First-principles data

[GGA-PBEsol] cubic Na3SbSe4, (001) plane strained biaxially by +0.5% (remark: without LO-TO splitting): highest Γ-point phonon frequency = 248 cm-1
[GGA-PBEsol] sinoite (Si2N2O), pressurized to 3 GPa (remark: without LO-TO splitting): highest Γ-point phonon frequency = 1067 cm-1
[GGA-PBEsol] half-Heusler HfPdSn (remark: without LO-TO splitting): highest Γ-point phonon frequency = 193 cm-1
[SevenNet-0 (machine-learned potential)] HfZrCAs [P4/mmm] (remark: without LO-TO splitting): highest Γ-point phonon frequency = 294 cm-1
[GGA-PBEsol] Ti2IrAl [#123] (remark: without LO-TO splitting): highest Γ-point phonon frequency = 323 cm-1
[GGA-PBE] RhNiAl2 [#123] (remark: without LO-TO splitting): highest Γ-point phonon frequency = 385 cm-1
[r²SCAN] TiNbC2 [P-3m1] (remark: without LO-TO splitting): highest Γ-point phonon frequency = 662 cm-1
[GGA-PBEsol] wurtzite ZnSe [#186] (remark: without LO-TO splitting): highest Γ-point phonon frequency = 214 cm-1; vs experiment: ZnSe (zinc blende, F-43m): highest zone-centre phonon = 205 cm⁻¹ (powder, 300 K, Raman scattering)
[PET-OMAD-S (machine-learned potential)] Ti2HfCN2 [I4/mmm] (remark: without LO-TO splitting): highest Γ-point phonon frequency = 668 cm-1
[GGA-PBEsol] rock-salt TaC [Fm-3m], -0.8% biaxial strain in the (001) plane (remark: without LO-TO splitting): highest Γ-point phonon frequency = 591 cm-1
[DFT-LDA] LiH [Fm-3m], at 20 GPa (remark: without LO-TO splitting): highest Γ-point phonon frequency = 951 cm-1; vs experiment: LiH (Fm-3m) at ambient pressure: highest zone-centre phonon = 592 cm⁻¹ (zone-centre TO phonon)
[GGA-PBEsol] Rh2CuAl [#25] (remark: without LO-TO splitting): highest Γ-point phonon frequency = 333 cm-1
[GFN1-xTB (tight binding)] SbAl3As4 [#215] (remark: without LO-TO splitting): highest Γ-point phonon frequency = 321 cm-1
[GGA-PBEsol] YCo2B2 [#139] (remark: without LO-TO splitting): highest Γ-point phonon frequency = 612 cm-1
[PET-MAD-S 1.6+D3(BJ) (machine-learned potential)] ZnGeN2 [#166] (remark: without LO-TO splitting): highest Γ-point phonon frequency = 684 cm-1; vs experiment: ZnGeN2 (Pna21): highest zone-centre phonon = 785.9 cm⁻¹ (single crystal, polarized micro-Raman)
[GGA-PBEsol] YTlSe2 [#166] (remark: without LO-TO splitting): highest Γ-point phonon frequency = 197 cm-1